First-principles data

TaVWN₃ (P6̄) by DFT (r2SCAN) => density of states within about 0.4 eV of the Fermi energy 0.521 states/eV per atom
ordered Cd₀.₂₅Zn₀.₇₅O (P3m1), (112̄0) slab, film 5.0 angstroms in thickness by DFT (LDA) => EA 5.06 eV
rucklidgeite (PbBi₂Te₄), isolated sheet, 2-layer-thick film by hybrid DFT (HSE06) => EA 4.33 eV
Ge3Si5 (R3m), neutral Ge interstitial, 32-atom cell by DFT-PBE => largest displacement of a host atom 2.961 Å
ordered In₀.₈Ga₀.₂Sb₀.₈As₀.₂ (Imm2) by DFT-PBEsol => cell volume per atom 32.0 Å3/atom
Mo₃Co₃Sn₂Si₂ (Pm) by PET-OMat-S (machine-learned potential) => Voigt–Reuss–Hill shear modulus 56.42 GPa, Young's modulus (Voigt–Reuss–Hill average) 150.7 GPa, ω_max(Γ) of the simulation cell 481.7 cm^-1, VRH Poisson's ratio 0.336, longitudinal wave velocity of the polycrystalline aggregate 5.303 km/s, polycrystalline shear wave velocity 2.636 km/s
CoC2N2S2 (C2/m), sheet, 1 layer by r2SCAN+rVV10 => theoretical VBM–CBM gap 0.48 eV [expt.: bulk CoC2N2S2 (C2/m): band gap 3.2 eV (powder, diffuse reflectance)]
Si₄GeC₃ (P4̄3m) by DFT-PBE (remark: doubtful) => density of states within about 0.4 eV of the Fermi energy 0.112 states/eV per atom
ordered Mg₀.₅Zn₀.₅ (P6₃/mmc), neutral vacant Zn site, 36-atom supercell by DFT-PBEsol => density of states within about 0.4 eV of the Fermi energy 0.306 states/eV per atom
Sn₃S₂Se₄ (Cm), isolated sheet, thickness 1 layer by PBE+D3(BJ) => cleaving energy 0.35 J m-2
YAlN₂ (R3̄m), (112̄0) slab, film 9.6 angstroms in thickness by hybrid DFT (HSE06) => theoretical VBM–CBM gap 2.43 eV
ordered In₀.₄Ga₀.₆As (R3m), (112̄0) slab, film 8.4 angstroms in thickness by DFT-PBE => VBM depth below vacuum 4.94 eV
CoNiGeSi (Pmm2) by DFT-PBE => lowest Γ-point phonon frequency excluding acoustic modes (imaginary reported as negative) 146.5 cm^-1
GeBiSb3Te7 (P3m1), neutral Te vacancy (site 6 of 7), 36-atom cell, from the pure elements by WC (remark: doubtful: it includes the strain energy of another functional's geometry) => formation energy E_f 2.01 eV
MoReSn₂S₈ (P3m1), neutral S antisite on the Sn site (site 2 of 2), 36-atom supercell by PBE+D3(BJ) => average outward movement of the atoms coordinating the defect site -0.034 Å, largest displacement of a host atom 0.404 Å
ordered Hf₀.₅Zr₀.₅TaO₄ (Pm), neutral vacant Ta site (site 1 of 2), 24-site supercell, all Δμ = 0 relative to the elemental phases by SevenNet-0 (machine-learned potential) => formation energy E_f 2.08 eV